DFT results

Crystal, Space group, Case, Functional, Remark, Result, measured
orthorhombic SnGeSeTe, Pmm2, -, PBEsol, -, lowest optical phonon at the zone centre (negative if imaginary) 29.20 cm⁻¹, -
tetragonal Zr3Ti3In2C2, P-4m2, "biaxial ε_∥ = +0.75%, (001) plane", PBE, -, lattice constant a 4.458 Å; lattice constant c 8.780 Å; density 6.386 g/cm³; mean distance to the nearest neighbour 2.375 Å; shortest distance from Zr to its first shell of neighbours 2.229 Å; longest distance from Zr to its first shell of neighbours 2.273 Å, -
cubic TiS2, Fm-3m, at the lattice parameters of ZrS2, r²SCAN, doubtful, density of states within about 0.2 eV of the Fermi level 0.763 states/eV per atom, -
cubic PtIn2, Fm-3m, -, LDA, -, density of states within about 0.2 eV of the Fermi level 0.408 states/eV per atom; mean Fermi velocity 10.70 10⁵ m/s, -
trigonal Ta2AgCu3, P3m1, -, EAM (force field), -, lowest optical phonon at the zone centre (negative if imaginary) 23.44 cm⁻¹, -
monoclinic W2GeSi3, P2/m, -, PBEsol, -, energy of formation -0.33 eV per atom, -
rock-salt ZrN, -, -, SevenNet-l3i5 (machine-learned potential), without LO-TO splitting, top optical phonon 452 cm⁻¹, -
orthorhombic GaAl3PSbAs2, Amm2, -, HSE06@PBE, -, calculated smallest direct gap 1.356 eV, -
monoclinic Fe3CoNi2, C2/m, +1% uniaxial strain parallel to [001], EAM (force field), -, volume 11.4 Å³ per atom, -
tetragonal PrFe2Ge2, I4/mmm, +2.25% [100]/[001] shear strain, PBEsol, doubtful, net moment 0.31 μB per atom, "unstrained PrFe2Ge2 (I4/mmm): saturation moment per atom = 0.6 μB (in a saturating field, along c, 2 K, SQUID magnetisation at 55 kOe)"
rock-salt YbSe, -, "biaxial ε_∥ = +2%, (001) plane", PBEsol, doubtful, mean distance to the nearest neighbour 2.886 Å; shortest distance from Yb to its first shell of neighbours 2.886 Å; longest distance from Yb to its first shell of neighbours 2.955 Å, -
rhombohedral Hf2Ti2CN3, R3m, -, PBE, -, lattice constant a 3.143 Å; lattice constant c 30.58 Å; density 9.647 g/cm³; mean distance to the nearest neighbour 2.199 Å; shortest distance from C to its first shell of neighbours 2.167 Å; longest distance from C to its first shell of neighbours 2.254 Å, -